DFT results

Task: estimate the SevenNet-0 (machine-learned potential) result for Fe<sub>4</sub>PtNi<sub>3</sub> [C2/m, no. 12] (remark: without LO-TO splitting).
Answer: ω<sub>max</sub>(Γ) 249 cm⁻¹

Task: estimate the PET-OMat-S (machine-learned potential) result for MgHg4S2Se3 [R3m].
Answer: cell volume per atom 28.4 Å³/atom

Q: What does HSE06 give for TaAsS [P4/nmm, no. 129]?
A: The calculated band gap is 0.00 eV.

Q: What does r2SCAN give for RuPdSb [F-43m]?
A: The cell volume per atom is 18.5 Å³/atom.

Q: What does PBEsol give for imiterite (Ag<sub>2</sub>HgS<sub>2</sub>)?
A: The cell volume per atom is 19.7 Å³/atom.
Measurements on Ag2HgS2 (P21/c) find a volume of 20.34 Å³/atom (diffraction).

Q: What does SevenNet-0 (machine-learned potential) give for Pb<sub>2</sub>BeSTe<sub>2</sub> [I4/mmm, no. 139] (remark: without LO-TO splitting)?
A: The ω<sub>max</sub>(Γ) is 588 cm⁻¹.

Q: What does HSE06 give for ordered Hg<sub>0.75</sub>Cd<sub>0.25</sub>S<sub>0.5</sub>Se<sub>0.5</sub> [Cmm2, no. 35] (keeping the Hg<sub>3</sub>ZnS<sub>2</sub>Se<sub>2</sub> lattice)?
A: The calculated band gap is 0.58 eV.

Task: estimate the r2SCAN+D3(BJ) result for ordered RbSr<sub>0.5</sub>Ca<sub>0.5</sub>As<sub>0.5</sub>P<sub>0.5</sub> [Pm, no. 6] (-1.5% uniaxial strain parallel to [100]).
Answer: hole effective mass m<sub>h</sub>* harmonically averaged over directions 1.072 m_0